Computed values

With r²SCAN, we obtain for MgCu2SiS4 (Pmn21) a lattice constant a of 7.527 Å, a lattice constant b of 6.400 Å and a lattice constant c of 6.163 Å. As measured, it has a = 7.563, b = 6.448, c = 6.179 Å (293 K, diffraction, on the paper's own axes). Calculations on Co₃Pd₂Ni₃ (P3m1, no. 156) with LDA yield a density of states within about 0.4 eV of the Fermi level of 1.252 states/eV per atom, a spin polarisation near the Fermi level of -64.76 % and a largest spin moment on one atom of 1.776 μB. Calculations on a Ni₂Cu(001) slab (I4₁/amd, no. 141) (film thickness 10.5 Å) with r²SCAN yield a work function of 4.8 eV. With r²SCAN, we obtain for a Sc₆Zn₅Sn(010) slab (Cmmm, no. 65) (film thickness 7.1 Å) a surface energy of 1.5 J/m². With HSE06, we obtain for a free-standing 2D crystal of PbGe₂Br₆ an electron affinity of 3.9 eV. With PBEsol, we obtain for RhNi₃ (P6₃/mmc, no. 194) a volume of 11 Å³ per atom. With PBEsol+DMFT, we obtain for a Ga-for-Pt substitution in Fe₆CoPt (I4/mmm, no. 139) (1-in-4 replacement) a largest lasting moment of a d shell in the paramagnet of 2.218 μB and a largest instantaneous moment of a d shell of 2.564 μB. With HSE06, we obtain for the (311) surface of L12 TaIr3 (Pm-3m) (5.9 Å film) a calculated band gap of 0.0 eV. Calculations on YAgTiS₄ (Imma, no. 74) with HSE06 yield a volume of 22 Å³ per atom. With r²SCAN, we obtain for a Ti₅TaRu₆(001) slab (Immm, no. 71) (film thickness 6.5 Å) a work function of 4.6 eV. With MACE-MPA-0 (machine-learned potential), we obtain for Ag3Zn3Al2 (C2/m) an energy of formation of 0.0 eV per atom. Calculations on a Cl-for-O substitution (4-fold site) in fergusonite GdTaO₄ (C2/c, no. 15) (1-in-16 replacement) with PBEsol yield a net spin moment of the cell of 27 μB and a largest spin moment on one atom of 6.769 μB. Calculations on a neutral Ag vacancy defect (site 9 of 9) in Ag₉BS₆ (P1, no. 1) (cell size N_atoms = 32) with r²SCAN yield a mean outward shift of the defect site's first shell of neighbours of -0.013 Å and a largest shift of a host atom of 2.621 Å. With LDA, we obtain for SrCaCu4O6 (Pmm2) a calculated band gap of 0.0 eV. With PBEsol, we obtain for Pt6AlGa (I-42m) a volume of 15 Å³ per atom. Calculations on a neutral O interstitial in Co2AuTe4 (I41/amd) (28-atom cell) with r²SCAN yield a largest shift of a host atom of 0.610 Å. Calculations on a W-for-Hf substitution (8-fold site) in Hf₅In₃ (P6₃/mcm, no. 193) (1-in-20 replacement) with PET-OMAD-S (machine-learned potential) yield a substitution energy of 1.0 eV. With MS1, we obtain for a Nb-for-Mo substitution in MoFeIr₆ (P4/mmm, no. 123) (1-in-4 replacement) (remark: not the ground state) a density of states within about 0.4 eV of the Fermi level of 0.718 states/eV per atom, a spin polarisation near the Fermi level of 17.26 %, a net spin moment of the cell of 14.8 μB and a largest spin moment on one atom of 3.219 μB. Calculations on the (010) surface of MgCd2Zn2S5 (Cm) (5.9 Å film) with r2SCAN+D4 yield an electron affinity of 3.5 eV. With r²SCAN, we obtain for an Y₆Al₂O(111) slab (Fm-3m, no. 225) (film thickness 21.8 Å) a work function of 3.6 eV. With LDA, we obtain for SnO₂ (Fd-3m, no. 227) an energy of formation of -1.6 eV per atom. Experimentally, SnO2 (P42/mnm) has a formation enthalpy of -138.1 kcal/mol (291 K). With r²SCAN, we obtain for neutral In on the Ga site (site 3 of 5) in InGa₅Al₂As₈ (R3m, no. 160) (cell size N_atoms = 48) a mean outward shift of the defect site's first shell of neighbours of 0.135 Å and a largest shift of a host atom of 0.154 Å. Calculations on a neutral S vacancy defect (site 2 of 2) in Y₂MnZrS₆ (R3, no. 146) (cell size N_atoms = 30) with PBEsol+DMFT yield a largest lasting moment of a d shell in the paramagnet of 4.751 μB and a largest instantaneous moment of a d shell of 4.778 μB. With optB88-vdW, we obtain for neutral Au on the Ga site in Y₄AuGaO (P2₁/m, no. 11) (cell size N_atoms = 28) a density of states within about 0.4 eV of the Fermi level of 0.586 states/eV per atom. Calculations on TlCuHfS₃ (Cmcm, no. 63) with r²SCAN yield an energy of formation of -1.2 eV per atom. Calculations on a SrRuSi₃(100) slab (I4mm, no. 107) (film thickness 8.4 Å) with HSE06 yield a density of states within about 0.2 eV of the Fermi level of 0.390 states/eV per atom. With HSE12, we obtain for a Sc₂W₂C₃(001) slab (C2/m, no. 12) (film thickness 5.2 Å) a work function of 4.8 eV. Calculations on CaTi₂Ir₃ (P4/mmm, no. 123) with r²SCAN yield a density of states within about 0.2 eV of the Fermi level of 0.499 states/eV per atom. Calculations on a L21 ScPd₂Ga(110) slab (film thickness 6.7 Å) with r²SCAN yield a work function of 4.1 eV. With r2SCAN+D3(BJ), we obtain for a free-standing 2D crystal of Pt₄SSe₄Te₃ (Pm, no. 6) (2-layer) a mean distance to the nearest neighbour of 2.538 Å, a height between the outermost atoms of 18.82 Å and a mean spacing of the layers of 10.61 Å. With r²SCAN, we obtain for MgCu₃O₄ (Cmmm, no. 65) (remark: doubtful) a lattice constant b of 9.763 Å. With r2SCAN+D3(BJ), we obtain for ZrSn₃S₇Se (P1, no. 1) a lattice constant a of 3.678 Å, a lattice constant b of 6.409 Å and a lattice constant c of 12.45 Å.